Computed values

1. CaTiF6 (Fm-3m): hybrid DFT (HSE06) volume 17.6 Å³/atom [measured: CaTiF6 (R-3m): volume = 16.99 Å³/atom (diffraction)]
2. NbNi5 (P-1): PET-OMat-S (machine-learned potential) volume 11.9 Å³/atom
3. ScSeCl (Pmmn): rVV10 volume 25.0 Å³/atom
4. V5W3 (Cmmm): HISS volume 14.1 Å³/atom